First-principles data

We ran LDA on NbRh₂Co (P4/mmm, No. 123) and found that its volume is 13.1 Å³ per atom.
When SrCu₂O₂ (I4₁/amd, No. 141) is calculated with MACE-MPA-0+D3(BJ) (machine-learned potential), the volume is 14.4 Å³ per atom.
We ran r²SCAN on CoAg₂Cu₂ (I4/mmm, No. 139) ((001)-plane biaxial strain: -1%) and found that its volume is 13.8 Å³ per atom.
We ran PET-OMat-S (machine-learned potential) on Fe₆IrPtAl₈ (I4/mmm, No. 139) and found that its volume is 12.4 Å³ per atom.
We ran PET-OMat-S (machine-learned potential) on Ba₃SrFe₂Se₉ (P3m1, No. 156) (at 6 GPa) (remark: not the ground state) and found that its volume is 24.4 Å³ per atom.
We ran PET-MAD-S 1.6 (machine-learned potential) on La₂IrIn₈ (P4/mmm, No. 123) and found that its volume is 24.9 Å³ per atom. Experimentally, it has a volume of 24.79 Å³/atom (293 K, diffraction).
We ran GGA-PBEsol on WIrCo₂ (Cmcm, No. 63) ((010)-plane biaxial strain: +0.8%) and found that its volume is 12.4 Å³ per atom.
We ran rev-vdW-DF2 on Ca₂TeSeS₂ (Pmm2, No. 25) and found that its volume is 25.4 Å³ per atom.
We ran MACE-MPA-0 (machine-learned potential) on NiAs-type AlAs (uniaxial strain ε = +1% along [0001]) and found that its volume is 18.6 Å³ per atom. Experiment gives unstrained AlAs (F-43m) a volume of 22.67 Å³/atom (diffraction).
We ran r²SCAN on Ti2Mn2Ir2AlGe (P-4m2) and found that its volume is 13.4 Å³ per atom.
When F (Cmce) is calculated with LDA, the volume is 9.8 Å³ per atom.
When HfTa₂TiO₈ (P2/m, No. 10) is calculated with r²SCAN, the volume is 11.8 Å³ per atom.
We ran r²SCAN on BaCaPb₄ (Pnma, No. 62) ((010)-plane biaxial strain: +3%) and found that its volume is 35.2 Å³ per atom.
We ran PET-MAD-S 1.6 (machine-learned potential) on Zr₂PtNiSi₄ (Cmc2₁, No. 36) ((001)-plane biaxial strain: +1.5%) and found that its volume is 16.1 Å³ per atom.
We ran r²SCAN on MoN (P6₃/mmc, No. 194) ((112̄0)-plane biaxial strain: -0.5%) and found that its volume is 9.9 Å³ per atom. Measurements on unstrained MoN (P63mc) find a volume of 10.01 Å³/atom (diffraction).
When Mg₄Ag₂Au₄InPb (P2/m, No. 10) is calculated with GGA-PBEsol, the volume is 18.6 Å³ per atom.
When C₈H₈Br₄ (P2₁/c, No. 14) is calculated with rVV10, the volume is 13.0 Å³ per atom. Experimentally, it has a volume of 13.40 Å³/atom (173 K, diffraction).
We ran rev-vdW-DF2 on β-V₂O₅ (P2₁/m, No. 11) (uniaxial strain ε = +3% along [010]) and found that its volume is 11.5 Å³ per atom. Experiment gives unstrained V2O5 (Pmmn) a volume of 12.80 Å³/atom (292 K, diffraction).
When Ni2AuIn (P42/mmc) is calculated with GGA-PBEsol, the volume is 14.2 Å³ per atom.
When BiOF (R3̄m, No. 166) (at 9 GPa) is calculated with GGA-PBEsol, the volume is 14.2 Å³ per atom. Experiment gives BiOF (P4/nmm) at ambient pressure a volume of 14.66 Å³/atom (diffraction).
When Hf₂RuPt₃Si₄ (P4̄m2, No. 115) (at 15 GPa) is calculated with PET-OMat-S (machine-learned potential), the volume is 15.0 Å³ per atom.
When Ba₂CdN₂ (I4/mmm, No. 139) (uniaxial strain ε = +1% along [110]) is calculated with r²SCAN, the volume is 24.3 Å³ per atom.
We ran r²SCAN on Nd2NiO4 (I4/mmm) and found that its volume is 12.9 Å³ per atom. As measured, it has a volume of 12.96 Å³/atom (diffraction).
We ran GGA-PBEsol on TaVPd (P4mm) and found that its volume is 15.1 Å³ per atom.